First-principles data

According to r2SCAN+U+rVV10, trigonal ordered Cs1.5Rb0.5MnCl4 (space group P-3m1) has a maximum spin moment within an atomic sphere of 4.28 μ_B. At the r2SCAN+rVV10 level, monoclinic Tl3Ce2US6 (space group C2/m) shows a shortest U–S bond length of 2.81 Å, a shortest Ce–S bond length of 2.86 Å and a shortest Tl–S bond length of 3.24 Å. At the r2SCAN+U level, trigonal Zn4CoO5 (space group P3m1) shows a bulk modulus K of 149 GPa. According to DFT-r2SCAN, TiPd3In2 (space group P4/mmm) has a principal EFG component V_zz at the Ti site of 1.54 ×10²¹ V/m², a η_Q(Ti) of 0.00, a magnitude of the Ti quadrupole coupling constant of 9.17 MHz, a Ti NQR frequency ν_NQR (highest line) of 1.97 MHz, a principal EFG component V_zz at the In site of -6.67 ×10²¹ V/m² and a η_Q(In) of 0.00. At the DFT-r2SCAN level, 6H-BaTcO3 (space group P63/mmc) shows a bulk modulus K of 141 GPa. At the DFT-HSE06 level, cubic YRhZn4 (space group F-43m) shows a theoretical VBM–CBM gap of 0.47 eV. According to DFT-r2SCAN, orthorhombic MgPd5Al2 (space group Pbam) has a magnitude of the Al quadrupole coupling constant of 2.27 MHz and an Al NQR frequency ν_NQR (highest line) of 0.671 MHz. According to DFT-r2SCAN, tetragonal NbV2Ir3 (space group P4/mmm) has a Nb 4d contribution to N(E_F) in states per eV per Nb atom of 0.78, a V 3d contribution to N(E_F) in states per eV per V atom of 1.14 and an Ir 5d contribution to N(E_F) in states per eV per Ir atom of 0.38. According to DFT-r2SCAN, orthorhombic Cu3NbSe2S2 (space group Cmm2) has a splitting of the top two valence bands of 0.00 eV. At the DFT-r2SCAN level, Ta3FeRu2 (space group Cmmm) shows a Fermi-level DOS including spin-orbit effects of 0.48 per eV per atom and a SOC-corrected cohesive energy of 6.87 eV atom⁻¹. According to r2SCAN shifted to the HSE06 gap, trigonal CaGaSnH (space group P3m1) has a theoretical absorption onset relative to the band gap of 0.89 eV, an E_onset (direct absorption, α = 10/μm) of 1.90 eV, a linear absorption coefficient (direct transitions, 589 nm) of 16 per μm and a limiting efficiency of a 0.5-micrometre-thick solar cell based on the direct absorption spectrum of 9.3 %. According to DFT-r2SCAN, trigonal MgGeSe2 (space group P-3m1) has a bulk/shear modulus ratio of 1.69, a v_l of 4.86 km/s, a S-wave velocity V_S of 2.79 km/s, a mean acoustic wave velocity of 3.10 km/s, a T_Debye of 330 K and a κ_min of 0.74 W/(m K). At the DFT-HSE06 level, C2H2KN5O2 (space group P21/c) shows a theoretical direct gap E_g^dir of 5.40 eV and a theoretical band gap in the presence of spin-orbit coupling of 5.40 eV. At the r2SCAN+rVV10 level, monoclinic SbF3 (antimony trifluoride) (space group C2/m) shows an atomic volume of 15.5 Å³/atom. Measurements on SbF3 (Ama2) find a volume of 16.76 Å³/atom (diffraction). According to DFT-r2SCAN, rhombohedral Na3Tl3PdO8 (space group R-3m) has a number of 6s electrons per thallium atom in filled states of 0.8, an occupied Tl 6s band center relative to the valence band maximum of -5.15 eV, a number of 6p electrons per thallium atom in filled states of 0.7, an occupied Tl 6p band center relative to the valence band maximum of -2.99 eV, a number of 4d electrons per palladium atom in filled states of 7.9 and an occupied Pd 4d band center relative to the valence band maximum of -3.42 eV. According to r2SCAN+rVV10 shifted to the HSE06 gap, tetragonal Ba3SnS5 (space group I4/mcm) has an ordinary refractive index at 589 nm of 2.38 and a refractive index along the c axis at 589 nm of 2.42. At the DFT-r2SCAN level, cubic strontium zirconate shows a dE_g/dP of 15.3 meV/GPa, a theoretical band gap volume deformation potential of -2.54 eV, a theoretical logarithmic volume derivative of the minimum direct bandgap of -1.15 eV and a bulk modulus −V(∂P/∂V) of 166 GPa. In experiments on SrZrO3 (Pnma), the bulk modulus is 157 GPa (powder, quoted from McKnight et al. and Knight and Bull). At the DFT-r2SCAN level, monoclinic Ta2O5 (tantalum pentoxide) (space group C2) shows a crystal density of 9.34 g/cc. As measured, Ta2O5 (α, orthorhombic (low)) has a density of 8.3 g/cm³. According to r2SCAN+rVV10, rhombohedral Tl2PbTe2 (space group R-3m) has an electron effective mass of 0.17 m_0. At the r2SCAN+rVV10 level, LiTl3Br4 (space group Pmn21) shows an average Bader volume of Li of 4.0 Å^3, an average Bader volume of Tl of 33.8 Å^3 and an average Bader volume of Br of 42.3 Å^3. According to DFT-r2SCAN, tetragonal RaSr3Ti4O12 (space group P4/mmm) has an electron effective mass of 0.72 m_0. At the DFT-r2SCAN level, hexagonal Hf6CoAs2 (space group P-62m) shows a number of 4p electrons per arsenic atom in filled states of 3.7 and a barycentre of the filled part of the As 4p band referenced to the Fermi energy of -4.15 eV. According to DFT-r2SCAN, monoclinic Pd4Au3Sn2 (space group C2/m) has a modulus of elasticity in shear of 33.1 GPa, a tensile modulus of 92.5 GPa, a negative ratio of transverse to axial strain of 0.40, a crystal density of 13.6 g/cc, a bulk modulus −V(∂P/∂V) of 148 GPa and a universal elastic anisotropy index of 1.1. At the r2SCAN+rVV10 level, monoclinic BaInGe2S6 (space group C2/c) shows a density of electronic states at ε_F of 0.14 per eV per atom. According to DFT-r2SCAN, monoclinic Hf3Ni2Rh2As4 (space group Pm) has a density of electronic states at ε_F of 0.55 per eV per atom. According to DFT-r2SCAN, tetragonal Hf2Cu3Ag (space group P4mm) has a plasma frequency of 3.05 eV, a Fermi velocity v_F (rms) of 3.93 ×10⁵ m/s, a ρλ of 22.7 ×10⁻¹⁶ Ω m², a minimum plasma frequency of 2.45 eV, a plasma frequency along the direction where it is highest of 3.31 eV and a ρ_0λ along the best axis of 18.7 ×10⁻¹⁶ Ω m². According to DFT-r2SCAN, orthorhombic SrIn6Sn5 (space group Immm) has a crystal density of 6.84 g/cc. At the DFT-r2SCAN level, Na3FeSn3S8 (space group R-3m) shows a Fe 3d contribution to N(E_F) in states per eV per Fe atom of 0.98, a Sn 5s contribution to N(E_F) in states per eV per Sn atom of 0.24, a Sn 5p contribution to N(E_F) in states per eV per Sn atom of 0.015 and a S 3p contribution to N(E_F) in states per eV per S atom of 0.12. At the DFT-HSE06 level, triclinic KBa2MnCl8 (space group P-1) shows a theoretical direct gap E_g^dir of 2.10 eV. According to r2SCAN+rVV10, trigonal KTmCdBr6 (space group P-31c) (remark: 4f levels left out) has an E_above_hull of 21 meV/atom and a crystal density of 4.37 g/cc. At the GW (G₀W₀@HSE06) level, monoclinic Sn2Te5 (space group C2/m) shows a theoretical direct gap E_g^dir of 0.85 eV, a renormalisation factor Z at the valence-band maximum of 0.77, a quasiparticle residue at the bottom of the conduction band of 0.76, a theoretical band gap in the presence of spin-orbit coupling of 0.41 eV and a theoretical smallest direct gap including spin–orbit coupling (SOC) of 0.83 eV. At the r2SCAN+rVV10 level, rhombohedral HgGa2SnCl8 (space group R-3m) shows an average Bader volume of Hg of 43.0 Å^3, an average Bader volume of Ga of 10.7 Å^3, an average Bader volume of Sn of 24.3 Å^3 and an average Bader volume of Cl of 30.8 Å^3.